formula, symmetry, system, theory, remark, result, measured
ZrIr₂Zn, P4/mmm, -, vdW-DF2, -, volume 16.9 Å^3/atom, -
Ba₂Y₂Ag₂S₂TeSe₃, Cm, -, PBEsol, -, conduction-band effective mass 0.57 m_e, -
Zr₃SSe₅, P3m1, (0001) plane strained biaxially by -1%, r2SCAN+D3(BJ), without LO-TO splitting, top zone-centre optical mode 322 cm-1, -
Y3HfZn4, P4/mmm, -, PBEsol, without LO-TO splitting, top zone-centre optical mode 159 cm-1, -
shcherbinaite (V₂O₅), -, (100) plane strained biaxially by +3%, PBEsol, -, volume 13.2 Å^3/atom, unstrained V2O5 (Pmmn): volume = 12.65 Å³/atom (diffraction)
ZnGeN₂, P6₃/mmc, -, HSE06, -, E_f 0.80 eV per atom, -
ZnHfN₂, I4₁/amd, -, AM05, doubtful: it includes the strain energy of another functional's geometry, E_f -1.14 eV per atom, -
YAlOSe₂, P4/nmm, -, MACE-MPA-0 (machine-learned potential), -, lowest zone-center optical phonon frequency (negative if imaginary) -114.2 cm-1, -
CaSn₂As, P4/mmm, -, HSE06, -, theoretical bandgap 0.00 eV, -
V₃Nb₅, P4/mmm, -, HSE06, without LO-TO splitting, top zone-centre optical mode 235 cm-1, -
SnSe₂, Fd3̄m, -, HSE06, -, crystal density 5.644 g/cm³; average distance from each atom to its closest neighbor 2.710 Å; unit-cell edge length a 10.92 Å; mean nearest-neighbour (NN) distance of selenium for a coordination number of 3 2.710 Å, "SnSe2 (trigonal, P-3m1): density = 6.01 g/cm³"
CaMg₂Se₃, Immm, -, HSEsol, -, theoretical minimum direct band gap 3.133 eV, -
LuTaO₄, Cmc2₁, -, r2SCAN+rVV10, doubtful: it includes the strain energy of another functional's geometry, E_f -3.46 eV per atom, -
WAlC₂, P3m1, -, PBEsol, -, lowest zone-center optical phonon frequency (negative if imaginary) 174.4 cm-1, -
MgCd₂Se₃, P6₃mc, -, GW (G0W0 from r2SCAN), -, theoretical bandgap 2.23 eV, -
Cd₂PbZnSe₄, I4̄2m, -, PET-OMAD-S+D3(BJ) (machine-learned potential), -, bulk modulus 48 GPa, -